Formula; Space group; Case; Functional; Result; expt.
trigonal Cd2SrAs2; P-3m1, trigonal; (0001) in-plane biaxial strain of -1.2%; PBE+D3; calculated lowest direct band-gap energy E_dir 0.299 eV; -
rock-salt silicon carbide; -; (001) in-plane biaxial strain of +1%; PBEsol; cell volume per atom 8 A^3/atom; unstrained SiC (R3m): volume 10.33 Å³/atom (diffraction)
orthorhombic Al3TiLa2O9; Cmmm, orthorhombic; at 3 gigapascals; PBE; calculated bandgap 0.0 eV; -
tetragonal CdPbPF; P4/nmm, tetragonal; at the lattice parameters of CaCdPF; rVV10; "elastic stiffness c33 97.02 GPa; elastic stiffness c44 35.30 GPa; Poisson's ratio (Voigt–Reuss–Hill average) 0.340; longitudinal wave speed cL in a polycrystal 3.992 km/s; aggregate shear-wave velocity VS 1.964 km/s; θD^el 246.8 K"; -